Cd₂Mg₆S₅Te₃ (P3m1) (+1% biaxial strain parallel to (0001), zero out-of-plane strain) was studied in PBEsol, where its calculated min. direct gap equals 0.531 eV. CaCuAl₄Ge₂ (R3̄m) was studied in PET-OMat-S (machine-learned potential), where its incompressibility equals 65 GPa. trilead tetraoxide (Pb₃O₄) (Pbam) (at 6 GPa) was studied in r2SCAN, where its directional harmonic mean hole mass ⟨1/m_h*⟩⁻¹ equals 0.344 mₑ. Hf₃SiO (Cmcm) was studied in r2SCAN, where its lattice parameter a equals 3.430 angstrom, its cell length b equals 10.96 angstrom, its cell parameter along the c axis equals 8.351 angstrom, its mass per unit volume equals 12.26 g/cm3, its mean nearest-neighbour (NN) spacing equals 2.345 angstrom and its distance from silicon to the closest atom in its first coordination shell equals 2.653 angstrom. Within MS0, Fe2P2N3Br3 (P1) is found to have a magnetic moment per atom of 0.00 μB/atom. HgAl8 (I4/mmm) was studied in PET-MAD-S 1.6 (machine-learned potential), where its lowest optical-branch frequency at the BZ center (negative for an imaginary mode) equals 74.51 cm-1. MnCo₅P (P4/mmm) was studied in PBEsol, where its ΔE_f equals -0.20 eV atom⁻¹. Sr₂PtCoSi₂ (P4̄m2) (-1.6% (001) biaxial strain) was studied in r2SCAN, where its lattice parameter a equals 3.886 angstrom, its cell parameter along the c axis equals 9.382 angstrom, its mass per unit volume equals 5.689 g/cm3, its mean nearest-neighbour (NN) spacing equals 2.617 angstrom, its distance from strontium to the closest atom in its first coordination shell equals 3.155 angstrom and its maximum first-shell bond length around strontium equals 3.465 angstrom. copper(I) orthovanadate (Cu₃VO₄) (I4̄2m) was studied in PBEsol (remark: doubtful: the gap is so narrow that the bands may be crossed or inverted), where its calculated band gap equals 0.12 eV. Experiment gives Cu3VO4 (I-42m) an optical gap of 1.17 eV (roughly, at an unstated temperature, by diffuse reflectance, on a powder). Within HSE06, PtAu₂AgIn₂ (R3m) (at 6 GPa) is found to have an average volume per atom of 20.2 Å³ per atom. Sr3SiN3 (R-3) was studied in HSE06, where its lattice parameter a equals 9.550 angstrom, its cell parameter along the c axis equals 9.614 angstrom, its mass per unit volume equals 4.369 g/cm3 and its mean nearest-neighbour (NN) spacing equals 2.119 angstrom. weberite-type La₃NbO₇ (Pnma) (+1.2% (100) biaxial strain) was studied in HISS (remark: doubtful), where its electron effective mass m* equals 1.61 mₑ. Within PBEsol, Sc₂CuO₄ (I4/mmm) is found to have a ΔE_f of -2.61 eV atom⁻¹. hexagonal strontium nickelate (P6₃/mmc) (at 3 GPa) was studied in PET-OMat-S (machine-learned potential), where its average volume per atom equals 11.9 Å³ per atom. FeCu₃ (Cmcm) was studied in PBEsol, where its N(E) within ~0.4 eV of E_F equals 0.891 states/eV per atom and its maximum atom-resolved spin moment equals 2.710 μ_B. Within PBE0, PbZn₄S₅ (I4̄m2) is found to have a calculated band gap of 2.51 eV. Cu₁₂In₃Sn (P4/mmm) was studied in r²SCAN+rVV10, where its average volume per atom equals 13.7 Å³ per atom. Within PET-OMAD-S (machine-learned potential), SiGe (I4̄) is found to have a polycrystalline shear modulus in the Voigt-Reuss-Hill approximation of 45.43 GPa, a Young's modulus (Voigt–Reuss–Hill average) of 113.7 GPa, an elastic stiffness constant C11 of 128.1 GPa, an elastic stiffness constant C12 of 45.89 GPa, an elastic stiffness constant C13 of 54.51 GPa and an elastic stiffness constant C33 of 120.1 GPa. Within rev-vdW-DF2, PuCo₂ (Fd3̄m) (remark: doubtful: it includes the strain energy of another functional's geometry) is found to have a ΔE_f of -0.03 eV atom⁻¹. Within HSE06, IrNi₇Ge₄ (P3̄m1) is found to have a N(E) within ~0.4 eV of E_F of 0.371 states/eV per atom. strontium metaniobate (SrNb₂O₆) (P3̄1m) was studied in PBEsol, where its polycrystalline shear modulus in the Voigt-Reuss-Hill approximation equals 42.39 GPa, its Young's modulus (Voigt–Reuss–Hill average) equals 111.5 GPa, its elastic stiffness constant C11 equals 233.4 GPa, its elastic stiffness constant C12 equals 128.2 GPa and its elastic stiffness constant C13 equals 54.67 GPa. Hf₄GaO₈ (F4̄3m) was studied in HSE03, where its average volume per atom equals 15.1 Å³ per atom. Within r2SCAN, Sr₂BiI (Imma) is found to have a mass per unit volume of 5.238 g/cm3, a mean nearest-neighbour (NN) spacing of 3.342 angstrom, a lattice parameter a of 9.707 angstrom, a cell length b of 13.85 angstrom and a cell parameter along the c axis of 9.641 angstrom. Within PET-MAD-S 1.6 (machine-learned potential), Nb₂TaAu₂ (I4/mmm) (cell parameters taken from Nb₂VAu₂) is found to have an incompressibility of 203 GPa. Within evGW0@r²SCAN, C6H10O6 (C2) is found to have a calculated min. direct gap of 8.643 eV. CsSnBiBr₆ (P3̄1m) was studied in PBEsol+D3(BJ) (remark: doubtful: it includes the strain energy of another functional's geometry), where its relative energy vs. P312 ordering equals 51.41 meV per atom. ZrTiGe (P-62m) (at 5 GPa) was studied in vdW-DF2, where its N(E) within ~0.2 eV of E_F equals 0.712 states/eV per atom. SbAl₃N₄ (Cm) was studied in PBEsol (remark: doubtful), where its directional harmonic mean hole mass ⟨1/m_h*⟩⁻¹ equals 0.952 mₑ. Within r²SCAN-L, hydrogen iodide (HI) (Fm3̄m) (at 1.5 GPa) is found to have a N(E) within ~0.2 eV of E_F of 0.573 states/eV per atom and an average Fermi velocity of 5.031 10⁵ m/s. Within r2SCAN, CsRbH2Cl4 (I422) (at 0.5 GPa) is found to have an average volume per atom of 27.5 Å³ per atom. CaZnAsI (R3̄m) (under +1.8% shear between [11̄00] and [0001]) was studied in r²SCAN+D3(BJ), where its electron effective mass m* equals 0.15 mₑ. Within HSE06+D3(BJ), CdI2-type titanium(IV) telluride (under uniaxial strain of +1% in the [112̄0] direction) is found to have a N(E) within ~0.2 eV of E_F of 0.307 states/eV per atom, an average Fermi velocity of 5.477 10⁵ m/s, a ΔE vs. the undeformed cell of 0.571 meV per atom and an applied uniaxial stress (σ > 0 for tension) of 0.809 GPa.